1. 4H-SnS2 (space group P63mc), sheet, 3 layers: PBE+D3 calculated lowest direct bandgap 1.696 eV [observed: bulk SnS2 (P-3m1): smallest direct gap = 2.88 eV (optical measurement)]
2. GeSb2Se2Te2 (space group R3m, rhombohedral): HSE06 hybrid DFT calculated lowest direct bandgap 0.653 eV
3. BaCa2F6 (space group P-3m1, trigonal): HSE06@PBE calculated lowest direct bandgap 9.094 eV
4. CaMgS2 (space group R-3m, rhombohedral): HSE06@PBE calculated lowest direct bandgap 4.881 eV
5. ordered GaAs0.4Sb0.6(11-20) slab (space group R3m, rhombohedral), d_slab = 4.2 Å: DFT (PBEsol) calculated lowest direct bandgap 1.390 eV
6. Al2CTe (space group R3m): HSE06 hybrid DFT calculated lowest direct bandgap 1.057 eV
7. Si5C3Ge2 (space group C2), (100) surface, 11.4 Å film: DFT-LDA (remark: doubtful: the cells may differ in a second way, such as a distortion that only some of them made, so their differences needn't come from the stated change) calculated lowest direct bandgap 0.462 eV
8. skippenite (Bi2Se2Te): LDA (VWN) calculated lowest direct bandgap 0.424 eV [observed: Bi2Se2Te (alloy, R-3m): band gap = 0.25 eV (ARPES at 10-80 K)]
9. ordered Cd0.5Hg0.5Te(11-20) slab (space group P3m1, trigonal), d_slab = 6.8 Å: optB88-vdW calculated lowest direct bandgap 1.667 eV
10. GaAl2N3(100) slab (space group Cmc21, orthorhombic), d_slab = 9.4 Å: RPBE calculated lowest direct bandgap 2.804 eV [observed: GaAl2N3 (alloy, P63mc): band gap = 4.87 eV (film, optical transmittance and reflectance)]
11. MoCrO5S (space group Pm), sheet, 1 layer: HSEsol (remark: doubtful) calculated lowest direct bandgap 2.400 eV
12. hexagonal GeO2(0001) slab, d_slab = 5.7 Å: HSE06@PBE calculated lowest direct bandgap 3.999 eV [observed: bulk GeO2 (hexagonal, quartz type, P3121): band gap = 6.6 eV]